formula & space group & system & observed & theory & remark & result \\
\hline
NiCu2 & P-3m1 & - & - & PBEsol+DMFT & - & largest lasting moment of a d shell in the paramagnet 0.198 μB; largest instantaneous moment of a d shell 1.000 μB; mass enhancement of the quasiparticles 1.737 \\
Ga3Al2BAs6 & P3m1 & +0.8% biaxial strain in the (0001) plane & - & LDA & - & volume 21.1 Å³/atom \\
TiIr5P & P4/mmm & - & - & PET-OMat-S (machine-learned potential) & without LO-TO splitting & top optical phonon 346 cm-1 \\
CsKLi4AsP & Pmm2 & - & - & GGA-PBEsol & - & elastic Debye temperature 246.3 K \\
WMoIrNi & Pmmm & - & - & HSE & - & volume 13.8 Å³/atom \\
Si2CSn & Fmm2 & (001) plane strained biaxially by +3.6% & - & MS1 & - & theoretical band gap 0.00 eV \\
LiZrPtGa & F-43m & - & - & SCAN+rVV10 & - & volume 15.3 Å³/atom \\
Ti2C & P-3m1 & - & - & r²SCAN & - & lattice constant a 3.059 Å; lattice constant c 4.915 Å; density 4.492 g/cm³; mean distance to the nearest neighbour 2.113 Å; mean distance from Ti to its 3 nearest neighbours 2.113 Å \\
Al2CO & R-3m & (10-10) plane strained biaxially by +2.25% & - & GGA-PBEsol & - & energy relative to the unstrained cell 12.52 meV/atom; mean in-plane stress, positive in tension 8.771 GPa \\
K4Na3LiS2Se2 & Fmm2 & - & - & GGA-PBEsol & - & shear modulus (Hill average) 13.28 GPa; Young's modulus (Hill average) 33.65 GPa; highest zone-centre vibration of the computed cell 303.6 cm⁻¹; energy of mixing from K2Li2SSe and K2Na2SSe in the P4mm structure 12.54 meV/atom; Poisson's ratio (Hill average) 0.267; longitudinal speed of sound in a polycrystal 4.141 km/s \\
MoRh6Sn & P4/mmm & - & - & GGA-PBEsol & - & phonon-limited resistivity at 300 K 15.8 μΩ cm \\
SrMgAsO4F & C2/c & - & - & GGA-PBEsol & doubtful & hole mass (harmonic mean over directions) 4.144 m_e \\
MgHf2In3 & P2/m & - & - & GGA-PBEsol & - & density of states within about 0.4 eV of the Fermi level 0.393 states/eV per atom \\
Au2AgGa & I4/mmm & with the lattice vectors of Pt2AgGa & - & GGA-PBEsol & - & density of states within about 0.2 eV of the Fermi level 0.311 states/eV per atom \\
LiAlSe2 & I4/mcm & - & - & optB88-vdW & - & mean electron mass 0.21 m_e \\
Mg2CdZnTe4 & P-42m & - & - & GGA-PBEsol & - & elastic Debye temperature 183.6 K \\
LaCuSnS3 & P21/m & - & - & r²SCAN & doubtful: it relaxed to a cell whose proportions differ from the given one's by over 8% & volume 24.8 Å³/atom \\
IrPdCuAl & F-43m & under uniaxial strain of +0.5% in the [110] direction & - & r²SCAN & - & volume 13.3 Å³/atom \\
ScS & P-6m2 & - & - & GGA-PBEsol & - & bulk modulus 106 GPa \\
NbTe2 & R3m & - & NbTe2 (C2/m): band gap 0 eV (a metal, no gap) & HSE06+D3(BJ) & - & theoretical band gap 0.00 eV \\
Sr2Ru4Si3Ge & Amm2 & at 10 GPa & - & LDA & - & density of states within about 0.2 eV of the Fermi level 0.385 states/eV per atom \\
ZrTeS4 & P2/m & - & - & LDA & doubtful: it includes the strain energy of another functional's geometry & energy of formation -0.85 eV/atom \\
ZrPdGe & P63mc & - & - & PET-MAD-S 1.6 (machine-learned potential) & - & lowest optical phonon at the zone centre (negative if imaginary) 111.4 cm⁻¹ \\
Si5Ge3 & Cm & - & - & PET-MAD-S 1.6 (machine-learned potential) & - & highest zone-centre vibration of the computed cell 474.4 cm⁻¹; energy of mixing from Si and Ge in the P63/mmc structure 5.799 meV/atom \\